DFT results

When a (100)-oriented surface of orthorhombic Na7 O6 P1 (space group Pna21, no. 33) is calculated with PBEsol, the E_surf is 0.38 J/m^2.
We ran the study of doping limits (r2SCAN, against HSE06's band edges) on zinc-blende GaAs (space group F-43m) and found that its n-type doping limit below the conduction band minimum is -0.34 eV, its E_pin(p-type) − E_VBM is -0.92 eV and its lesser of the p-type doping limit above EV and the n-type doping limit below EC is -0.92 eV.
We ran r2SCAN on Rb2B3C13 (space group P6/mmm) and found that its E_f is -0.11 eV/atom.
We ran NEVPT2 on CuHgPS4 (space group Pna21) and found that its Co²⁺ ⁴A_2 → ⁴T_1(F) transition energy is 0.83 eV and its Co²⁺ ⁴A_2 → ⁴T_1(P) transition energy is 2.39 eV.
We ran r2SCAN on cubic K2 O6 Pa1 Sb1 (space group Fm-3m, no. 225) and found that its E_f is -2.61 eV/atom.
We ran r2SCAN+rVV10 on trigonal Ca1 La1 Li4 Sb1 Se1 Te2 (space group P3m1, no. 156) and found that its bulk elastic modulus is 37 GPa.
When triclinic Ga7 O28 Rh1 Ti8 (space group P1, no. 1) is calculated with HSE06, the computed electronic band gap is 2.85 eV.
We ran PBEsol on L11 PtAg (space group R-3m) and found that its net spin moment is 0.00 μB/atom.
We ran r2SCAN on Sb2O5 (space group C2/c) and found that its average volume per atom is 11.6 Å^3/atom. In the lab, it shows a volume of 11.37 Å³/atom (diffraction).
When a (0001)-oriented surface of rhombohedral Au3 N6 Ti8 (space group R3m, no. 160) is calculated with r2SCAN, the vacuum work function is 4.26 eV.
We ran r2SCAN+rVV10 on a (001)-oriented surface of tetragonal Ag1 Hf4 Hg1 (space group P4/mmm, no. 123) and found that its vacuum work function is 3.95 eV.
When Ca2Ru3O8 (space group R-3m) is calculated with r2SCAN, the net spin moment is 0.00 μB/atom.
When tetragonal Cd1 Li2 Sn1 Te4 (space group I-42m, no. 121) is calculated with r2SCAN+rVV10, the shear modulus of elasticity is 11 GPa and the Young's modulus is 29 GPa.
When tetragonal As3 Hf2 Si1 (space group P-4m2, no. 115) is calculated with r2SCAN+rVV10, the average volume per atom is 17.9 Å^3/atom.
We ran r2SCAN on tetragonal Au1 Hg1 Pd2 (space group P4/mmm, no. 123) and found that its crystal density is 15.06 g cm⁻³, its E_compound − E_competing phases is -14 meV per atom, its energy of cohesion is 3.23 eV/atom and its N(EF) is 0.23 per eV per atom.
When monoclinic Mg1 Sr1 Te2 (space group P21/c, no. 14) is calculated with r2SCAN+rVV10, the crystal density is 4.38 g cm⁻³, the E_compound − E_competing phases is 111 meV per atom and the energy of cohesion is 3.62 eV/atom.